Computed values

Compound  Space group  System  Method  Remark  Result  measured
SrPbO3  Pm-3m  -  rMS-RPBEl  -  density of states within about 0.2 eV of the Fermi energy 0.188 states/eV per atom  -
Ag2PdF3Br  Amm2, no. 38  -  HSE06  -  calculated band gap 1.95 eV  -
ordered Ga0.75Al0.25P0.5As0.5  Fmm2, no. 42  (100) biaxial strain, ε = +1.5%  PBEsol  -  mean atomic volume 21.9 Å³/atom  -
Au4Zn4Ge  I4/mmm, no. 139  -  HSE12s  -  mean atomic volume 16.5 Å³/atom  -
CaSr3Pd  I4mm, no. 107  -  HSE06  -  bulk modulus 16 GPa  -
La2Mo2C3  C2/m, no. 12  -  r2SCAN  -  density of states within about 0.2 eV of the Fermi energy 0.390 states/eV per atom  -
Zr2Ti3Si4  P21/c  -  PBEsol  -  formation energy from the elements -1.00 eV per atom  -
Ni2CrTaO6  R3  -  PET-OMat-S (machine-learned potential)  -  lowest zone-center optical phonon frequency (negative if imaginary) 142.1 1/cm  -
Mg4HgPbSe4Te2  Cm, no. 8  (010) biaxial strain, ε = -3%  HSE06  -  calculated band gap 1.69 eV  -
LiTbNiSn  F-43m  -  PBEsol  -  maximum atom-resolved spin moment 5.809 μ_B  -
URu2Si2  I4/mmm, no. 139  -  PBEsol  not the ground state  crystallographic density Dx 10.42 g/cm^3; mean nearest-neighbour (NN) spacing 2.514 angstrom; cell parameter a 4.089 angstrom; lattice parameter c 9.461 angstrom; ⟨dNN⟩ (Ru site, 4-fold coordination) 2.362 angstrom  density = 10.1 g/cm³ (body-centred tetragonal), a = 4.124, c = 9.582 Å (diffraction)
ordered Hg0.5Zn0.5S0.25Te0.75  Pmmm, no. 47  -  PBEsol  -  mean atomic volume 23.6 Å³/atom  -
Sc2S  P63mc  at 1 GPa  r2SCAN  -  relative volume change -1.241 %  -
aluminum  R-3m, no. 166  -  r2SCAN  -  density of states within about 0.2 eV of the Fermi energy 0.380 states/eV per atom; average Fermi velocity 13.01 10⁵ m/s; Hill-averaged shear modulus GH 34.67 GPa; Young's modulus E in the Hill approximation 92.20 GPa; elastic stiffness coefficient c11 143.1 GPa; elastic stiffness coefficient c12 62.69 GPa  Al (Fm-3m): Young's modulus = 69 GPa (293 K); Al (fcc, Fm-3m): shear modulus = 26.2 GPa (99.996 mass% purity)
Mg2LaTaO6  R-3  -  PBEsol  without LO-TO splitting  ω_max(Γ) 763 1/cm  -
FrLiHgSe2  I-4m2, no. 119  -  SCAN  -  hole eff. mass (directional harmonic avg.) 0.393 m0  -
MgPtGa  I4mm, no. 107  -  LDA  -  formation energy from the elements -0.62 eV per atom  -
Co2Pt2Cu3  C2/m, no. 12  (001) biaxial strain, ε = +1.5%  EAM (force field)  -  mean atomic volume 12.3 Å³/atom  -
MgLi2SiS4  I-42m, no. 121  -  PBEsol  without LO-TO splitting  ω_max(Γ) 526 1/cm  -
Hf2VPt  P4/mmm  -  r2SCAN  doubtful: differences from other cells or methods may come from unequal k-meshes, smearings or other settings  elastic stiffness coefficient c44 74.69 GPa  -
V2CSb  P63/mmc  +4.5% biaxial strain in the (0001) plane  PET-MAD-S 1.6 (machine-learned potential)  -  mean atomic volume 14.2 Å³/atom  -
NpNi2Ge2  I4/mmm, no. 139  -  r2SCAN  not the ground state  density of states within about 0.2 eV of the Fermi energy 1.006 states/eV per atom; spin polarisation near the Fermi level -3.60 %; maximum atom-resolved spin moment 3.752 μ_B  -
NiPdZn10  Imm2, no. 44  -  MS-B86bl  -  density of states within about 0.4 eV of the Fermi energy 0.281 states/eV per atom  -
SiSb4Se7  P-3m1  -  rev-vdW-DF2  -  bulk modulus 40 GPa  -
ordered Cd0.125Mg0.875S0.75Se0.25  P3m1, no. 156  (0001) biaxial strain, ε = +1%  MS0  -  CBM effective mass 0.33 m0  -
TiFe4Zn  F-43m, no. 216  -  PBEsol  doubtful  formation energy from the elements -0.19 eV per atom  -
FePd2Ni5  I4/mmm, no. 139  -  SOGGA  -  density of states within about 0.2 eV of the Fermi energy 0.934 states/eV per atom; spin polarisation near the Fermi level -57.30 %; maximum atom-resolved spin moment 2.833 μ_B; magnetocrystalline anisotropy energy (positive for an easy axis) -0.041 meV/atom; magnetocrystalline anisotropy constant K (K > 0 for an easy axis) -0.570 MJ/m³; M_orb for the most magnetic atomic species 0.050 μ_B  -
lanthanum cobalt oxide  P4/mbm, no. 127  -  WC  -  net magnetization 0.30 μ_B/atom  LaCoO3 (perovskite, pseudocubic): saturation moment per atom = 0.7 μB (10 K, per Co, at 25 kOe in plane; epitaxial film, tensile-strained on SrTiO3/Si(100), SQUID magnetometry)
AgZnTe2  I-42d, no. 122  ε_[110] = +1.5%, uniaxial  PBEsol  -  density of states within about 0.2 eV of the Fermi energy 0.625 states/eV per atom; total energy per atom referenced to zero strain 0.438 meV/atom; tension-positive uniaxial stress 0.419 GPa  -
TaMoS2Se2  -  2D sheet, uniaxial strain of +4% parallel to the shortest primitive vector  PBEsol  doubtful  work function 5.88 eV  -
wolframite-type nickel molybdate  -  at a pressure of 10 GPa  HSE06  -  calculated band gap 2.86 eV  NiMoO4 (P2/c) at ambient pressure: band gap = 1.7 eV (polycrystal, 295 K, optical reflectance edge)
ordered PbMgS0.5Se1.5  P4mm, no. 99  at a pressure of 4.5 GPa  r2SCAN  -  calculated min. direct gap 1.265 eV  -